First-principles data

HSE06 gives Pt3HfO8 (space group P2/m) a calculated direct band gap of 1.69 eV, a calculated E$_{g}$ (with SOC) of 1.67 eV, a D$_{calc}$ of 11.03 g/cm3 and an energy above the lowest-energy combination of other phases of 41 meV/atom.

HSE06 predicts that CaAl2TiN4 (space group R-3m) has a calculated direct band gap of 2.67 eV, a D$_{calc}$ of 3.71 g/cm3 and an energy above the lowest-energy combination of other phases of 191 meV/atom.

HSE06 predicts that Be$_{7}$ZnCd$_{2}$Te$_{10}$ (space group P$\bar{4}$m2, No. 115) has a calculated direct band gap of 2.29 eV.

HSE06 predicts that CuSbTeSe (space group Pnma, No. 62) has a calculated direct band gap of 1.29 eV.

r²SCANh predicts that GaAl3O6 (space group R-3) has a calculated direct band gap of 6.94 eV, a D$_{calc}$ of 4.70 g/cm3 and an energy above the lowest-energy combination of other phases of 14 meV/atom. When GaAl3O6 (alloy, R-3c) is measured, the band gap is 7.88 eV (film, XPS energy-loss onset).

HSE06+D3 predicts that SnTe$_{3}$O$_{8}$ (space group Ia$\bar{3}$, No. 206) has a calculated direct band gap of 4.93 eV, a D$_{calc}$ of 6.21 g/cm3 and an energy above the lowest-energy combination of other phases of -8 meV/atom. Measurements on SnTe3O8 (Ia-3) find a density of 6.04 g/cm³ (cubic, calculated from lattice parameter, X-ray density).

HSE06 predicts that AgBiHfTiO6 (space group R3) has a calculated direct band gap of 4.20 eV and a calculated E$_{g}$ (with SOC) of 3.94 eV.

HSE06 gives ThZnN$_{2}$ (space group P6$_{3}$/mmc, No. 194) a calculated direct band gap of 2.73 eV, a D$_{calc}$ of 7.43 g/cm3 and an energy above the lowest-energy combination of other phases of -5 meV/atom.

HSE06+D3 predicts that ordered W$_{0.25}$Mo$_{0.75}$S$_{2}$ (space group P6$_{3}$/mmc, No. 194) has a calculated direct band gap of 2.20 eV, a D$_{calc}$ of 6.00 g/cm3 and an energy above the lowest-energy combination of other phases of 8 meV/atom.

HSE06 predicts that CuTh$_{2}$LaAs$_{4}$ (space group I$\bar{4}$2d, No. 122) has a calculated direct band gap of 0.62 eV.

HSE06 gives Ir$_{2}$VLuSb$_{2}$ (space group I$\bar{4}$2d, No. 122) a calculated direct band gap of 1.73 eV, a D$_{calc}$ of 11.81 g/cm3 and an energy above the lowest-energy combination of other phases of -20 meV/atom.

HSE06 predicts that Sn$_{3}$RhCo$_{3}$Ge$_{3}$Te$_{6}$ (space group R$\bar{3}$, No. 148) has a calculated direct band gap of 0.96 eV.

HSE06 gives 3C-SiC (space group F-43m) a calculated direct band gap of 5.73 eV. As measured, it has a smallest direct gap of 6.0 eV (cubic, 300 K).

PBE0 gives OsKF$_{6}$ (space group R$\bar{3}$, No. 148) a calculated direct band gap of 4.64 eV, a D$_{calc}$ of 4.42 g/cm3 and an energy above the lowest-energy combination of other phases of -158 meV/atom.

HSE06 gives Y6IrO12 (space group R-3) a calculated direct band gap of 2.21 eV.

r²SCAN+rVV10 gives Mg$_{3}$K$_{2}$Te$_{4}$ (space group Pm, No. 6) a calculated direct band gap of 3.00 eV.

r²SCAN+D4 gives Th$_{2}$PN$_{2}$H (space group Cmcm, No. 63) a calculated direct band gap of 1.20 eV.

HSE06+D3 gives InGe$_{2}$Se (space group P3m1, No. 156) a calculated direct band gap of 0.86 eV, a calculated E$_{g}$ (with SOC) of 0.83 eV, a D$_{calc}$ of 5.59 g/cm3 and an energy above the lowest-energy combination of other phases of 8 meV/atom.

HSE06 gives alpha-PbO2-type SnO$_{2}$ (space group Pbcn, No. 60) a calculated direct band gap of 3.22 eV, a calculated E$_{g}$ (with SOC) of 3.22 eV, a D$_{calc}$ of 7.07 g/cm3 and an energy above the lowest-energy combination of other phases of 19 meV/atom. Experimentally, SnO2 (Pbcn) has a band gap of 3.74 eV (film, optical transmission). Experimentally, SnO2 (cassiterite, P42/mnm) has a density of 6.9 g/cm³ (average for mineral).

HSE06 predicts that Al$_{2}$O$_{3}$ (space group Cm, No. 8) has a calculated direct band gap of 5.63 eV, a D$_{calc}$ of 3.41 g/cm3 and an energy above the lowest-energy combination of other phases of 32 meV/atom. In experiments on Al2O3 (phase not stated), the density is 3.9 g/cm³ (alumina). In experiments on Al2O3 (α, R-3c), the band gap is 8.8 eV (300 K).

HSE06 gives Sc$_{2}$O$_{2}$Te (space group C2/c, No. 15) a calculated direct band gap of 2.29 eV.

HSE06 gives ZnInNS (space group Pmn21) a calculated direct band gap of 1.48 eV.

r²SCANh predicts that Hf$_{2}$Ga$_{3}$Lu$_{4}$CsO$_{15}$ (space group P3, No. 143) has a calculated direct band gap of 4.73 eV, a D$_{calc}$ of 7.18 g/cm3 and an energy above the lowest-energy combination of other phases of 80 meV/atom.

HSE06 gives AlAgCs$_{2}$Br$_{6}$ (space group Fm$\bar{3}$m, No. 225) a calculated direct band gap of 2.47 eV, a D$_{calc}$ of 4.55 g/cm3 and an energy above the lowest-energy combination of other phases of 77 meV/atom.

r²SCAN+U+rVV10 predicts that TlMnBr3 (space group Cmcm) has a calculated direct band gap of 3.65 eV.

HSE06 gives SrMg$_{2}$P$_{2}$O$_{8}$ (space group P$\bar{3}$, No. 147) a calculated direct band gap of 6.71 eV and a calculated E$_{g}$ (with SOC) of 6.70 eV.

HSE06 gives Al$_{4}$La$_{4}$Ge$_{6}$Si$_{12}$O$_{13}$ (space group Immm, No. 71) a calculated direct band gap of 1.27 eV.

HSE06 gives TeSeO$_{4}$ (space group Ima2, No. 46) a calculated direct band gap of 4.44 eV, a calculated E$_{g}$ (with SOC) of 4.15 eV, a D$_{calc}$ of 4.63 g/cm3 and an energy above the lowest-energy combination of other phases of -22 meV/atom. Experimentally, TeSeO4 (Cc) has a density of 4.927 g/cm³ (X-ray diffraction).

HSE06+D3 gives LiHg2GaS4 (space group I-42m) a calculated direct band gap of 2.09 eV, a calculated E$_{g}$ (with SOC) of 2.08 eV, a D$_{calc}$ of 5.75 g/cm3 and an energy above the lowest-energy combination of other phases of 8 meV/atom.

HSE06 gives RhAc$_{2}$PrO$_{7}$ (space group Cmcm, No. 63) (remark: 4f levels left out) a calculated direct band gap of 1.24 eV and a calculated E$_{g}$ (with SOC) of 1.11 eV.

HSE06 predicts that Cu$_{3}$KS$_{2}$ (space group P$\bar{3}$m1, No. 164) has a calculated direct band gap of 2.58 eV. Experiment gives Cu3KS2 (C2/m) a band gap of 1.46 eV (powder, UV-vis absorption).

r²SCAN+rVV10 gives BeCd$_{2}$HgTe$_{4}$ (space group I$\bar{4}$2m, No. 121) a calculated direct band gap of 1.13 eV.